Crystal	Symmetry	Case	Theory	Remark	Result	expt.
Sc2OS2	P4/nmm	+2.4% isotropic strain within the (001) plane	r2SCAN	-	average volume per atom 17.8 A^3/atom	-
cobalt nickel zinc oxide CoNiZnO4	Imma	at a pressure of 2.5 GPa	PBEsol	-	longest Ni bond length in the first coordination shell 2.013 Å; volumetric strain -1.158 %	-
magnesium nickel telluride MgNi2Te3	P6322	+1.6% isotropic strain within the (0001) plane	r2SCAN	-	out-of-plane strain ε⊥ for the (0001) orientation -1.893 %	-
tantalum tin selenide Ta2SnSe4	Imm2	-	LDA	-	mean density of states in a window of roughly ±0.2 eV centred on EF 0.389 states/eV per atom	-
C16H4Cl4N4	P-1	-0.5% biaxial strain in the (001) plane	PBE0	-	computed band gap 2.95 eV	-
CdGePAs	P1	-	r2SCAN	-	conduction-band effective mass 0.06 m₀	-
ordered Mg0.25Zn0.75S0.5Se0.5	R3m	-	HSE06	doubtful: it includes the strain energy of another functional's geometry	formation enthalpy -1.01 eV per atom	-
MoCu3S4	P-43m	-	HSE06	-	magnetic moment per atom 0.12 μB/atom	-
C6H8As2O4S	P21/m	-	rVV10	doubtful: two programs disagree under rVV10	conduction-band effective mass 3.02 m₀	-
ruthenium arsenide RuAs4	C2221	-	PBEsol	-	Debye temperature (elastic) 403.6 K	-
C7H11NO4	P21	at 1 GPa	r2SCAN+D3(BJ)	-	average volume per atom 7.4 A^3/atom	C7H11NO4 (P21) at ambient pressure: volume 8.09 Å³/atom (100 K, diffraction)
Au3AsSe4	P-43m	-	BEEF-vdW	-	average volume per atom 27.4 A^3/atom	-
SnCdSe2	P3m1	on the lattice of PbCdSe2	evGW0@r2SCAN	-	computed min. direct gap 1.476 eV	-
Y2H2FBr3	P3m1	on the lattice of Sc2H2FBr3	r2SCAN+D3(BJ)	-	computed band gap 3.73 eV	-
CaCu2SiSe3Te	Ama2	-	PBEsol	-	E − E(Cm order, 54% unlike pairs) 13.98 meV per atom	-
lanthanum lutetium gallium oxide La6LuGaO	F-43m	-	SevenNet-0 (machine-learned potential)	without LO-TO splitting	highest-frequency Γ mode without LO–TO splitting 131 cm^-1	-
Mg-Sc-Pd-Pt compound Mg2Sc2Pd3Pt9	Cm	Cm ordering, 33% unlike pairs	HSE06	-	computed band gap 0.00 eV	-
MoCo2Ni	I4/mmm	-	MACE-MPA-0 (machine-learned potential)	-	average volume per atom 11.6 A^3/atom	-
C3H5NS2	P-1	-	rVV10	-	average volume per atom 11.0 A^3/atom	volume 11.34 Å³/atom (120 K, diffraction)
ordered In0.5Ga0.5P	P3m1	-1.5% isotropic strain within the (0001) plane	PBEsol	-	strain energy per atom 5.379 meV per atom; mean in-plane stress σ∥ (positive = tensile) -2.510 GPa	-
TiSn3O8	Immm	-1% biaxial strain in the (001) plane	HSE06	-	length of lattice vector a 6.213 Å; b 6.594 Å; cell parameter along the c axis 6.701 Å; density ρ 6.436 g cm⁻³; average nearest-neighbor distance ⟨dNN⟩ 1.983 Å; d_min(Ti–first shell) 1.960 Å	-
strontium oxide SrO3	P-421m	-	PBEsol	without LO-TO splitting	highest-frequency Γ mode without LO–TO splitting 889 cm^-1	-
chromium monosulfide	P63/mmc	+2.4% biaxial (0001) strain at constant perpendicular cell length	PBEsol	-	average nearest-neighbor distance ⟨dNN⟩ 2.408 Å; d_min(Cr–first shell) 2.408 Å; longest Cr bond length in the first coordination shell 2.408 Å	-
ordered MgGe0.5Sn1.5O3	Cm	-	r2SCAN	-	formation enthalpy -1.72 eV per atom	-